Measurements on Fe2B (I4/mcm) find an ordered moment of 1.9 μB (tetragonal CuAl2-type, for Fe). At the hybrid DFT (HSE06) level, Fe2B in I4/mcm shows a density of states within about 0.4 eV of the Fermi level of 0.306 states/eV per atom, a spin polarisation near the Fermi level of -20.80 % and a largest spin moment on one atom of 2.937 μB.
At the BEEF-vdW level, Sn substituting for In in Hf5NbIn2 in C2/m (1 in 8) shows a density of states within about 0.4 eV of the Fermi level of 0.915 states/eV per atom.
At the hybrid DFT (HSE06) level, P substituting for C (next to 1 Al) in Al3Y5C4 in P4/mbm (1/16 substitution) shows a density of states within about 0.4 eV of the Fermi level of 0.230 states/eV per atom.
According to r2SCAN+rVV10, neutral Ni on the Cu site in CuNiRu in P3m1 (27 atoms per supercell) has a density of states within about 0.4 eV of the Fermi level of 1.168 states/eV per atom.
At the DFT (r2SCAN) level, SnAl15Ag16 in R3m (remark: doubtful) shows a density of states within about 0.4 eV of the Fermi level of 0.262 states/eV per atom.
According to DFT (r2SCAN), Hf4C3O in Cmmm has a density of states within about 0.4 eV of the Fermi level of 0.216 states/eV per atom.
According to hybrid DFT (HSE06), Hf3Ru2Ni in P4/mmm has a density of states within about 0.4 eV of the Fermi level of 0.501 states/eV per atom.
At the PBEsol+D3(BJ) level, HgBa2CuO4 in P4/mmm shows a density of states within about 0.4 eV of the Fermi level of 0.106 states/eV per atom.
According to BEEF-vdW, PtSrRa2O6 in Fm-3m has a density of states within about 0.4 eV of the Fermi level of 0.716 states/eV per atom.
At the r2SCAN+SOC level, Hf substituting for La in AlGa4Pt3La2 in P-4m2 (1/8 substitution) shows a density of states within about 0.4 eV of the Fermi level of 0.496 states/eV per atom.
At the DFT (r2SCAN) level, Pb substituting for Al in AlPt3 in I4/mcm (1/8 substitution) shows a density of states within about 0.4 eV of the Fermi level of 0.507 states/eV per atom.
According to DFT-PBEsol, Co substituting for Fe in Fe2LaKO6 in P4/mmm (1/8 substitution) has a density of states within about 0.4 eV of the Fermi level of 0.309 states/eV per atom, a spin polarisation near the Fermi level of -25.95 %, a net spin moment of the cell of 23.34 μB and a largest spin moment on one atom of 2.453 μB.
At the optB86b-vdW level, Ga substituting for Al (next to 2 Co and 6 Ru) in Ru2CoAl3 in Fmmm (1 in 12) shows a density of states within about 0.4 eV of the Fermi level of 0.681 states/eV per atom.
At the r2SCAN+rVV10 level, Ni substituting for Nb in D022 niobium trialuminide (1/9 substitution) shows a density of states within about 0.4 eV of the Fermi level of 0.177 states/eV per atom.
At the optB88-vdW level, a neutral Ru-on-Ti antisite (next to 1 Al, 8 Ru and 5 Ti) in Ti5Ru8Al3 in P2/m (32-atom cell) shows a density of states within about 0.4 eV of the Fermi level of 0.524 states/eV per atom.
At the rev-vdW-DF2 level, a neutral Sn-on-Se antisite (next to 3 In and 1 Mg) in MgSnIn4Se8 in R3m (28-atom cell) shows a density of states within about 0.4 eV of the Fermi level of 0.284 states/eV per atom.